According to PET-OMAD-S+D3(BJ) (machine-learned potential), ScPS2Te2 [C2] (remark: without LO-TO splitting) has a top zone-centre optical mode of 507 1/cm.
According to GFN1-xTB (tight binding), ordered TiSe0.5S0.5 [Imm2] (biaxially strained by +1.5% in the (100) plane, cell otherwise fixed) has an electronic DOS in a window of about ±0.2 eV centered on the Fermi energy of 2.957 states/eV per atom, an average v_F of 0.503 10⁵ m/s, an elastic strain energy of 6.797 meV per atom and an average in-plane stress (tensile positive) of 3.046 GPa.
At the PBEsol level, PbFCl [P63/mmc] (+0.5% axial strain in the [0001] direction) shows an average volume per atom of 20.5 Å3/atom. In experiments on unstrained PbFCl (P4/nmm), the volume is 20.31 Å³/atom (diffraction).
According to MACE-MPA-0 (machine-learned potential), La2O2Te [I4/mmm] has an average volume per atom of 22.2 Å3/atom. In the lab, La2O2Te (I4/mmm) shows a volume of 22.13 Å³/atom (diffraction).
At the PBEsol level, CdI2-type PdTe2 shows an electronic DOS in a window of about ±0.2 eV centered on the Fermi energy of 0.491 states/eV per atom.
At the PBE level, ordered Mg0.2Zn0.8S [R3m] shows a direction-averaged hole mass m_h (harmonic mean) of 0.446 m_e.
At the PBEsol level, a 2D form of ordered SnS1.5Se0.5 (lattice parameters set to Mo2S3Se values) shows a mean NN distance of 2.493 angstrom, a thickness between the outermost atoms of 6.167 angstrom and an average of the 6 shortest interatomic distances from the Sn site of 2.599 angstrom.
At the GW (G0W0 from PBE) level, Al2YLaO6 [P4/mmm] shows a calculated minimum direct band gap of 4.814 eV.
According to HSE06, tetragonal PbTiO3 [P4mm] has a calculated minimum direct band gap of 3.557 eV.
At the LDA level, BiCo2Ti [Fm-3m] (lattice parameters set to TiCo2Sn values) shows a min. optical phonon freq. at Γ (imag. as negative) of -58.40 1/cm.
At the r²SCAN level, BiInSe2 [R-3m] shows a formation energy of -0.43 eV/atom.
At the PBE level, ZnGeNAs [P3m1] shows an average volume per atom of 17.3 Å3/atom.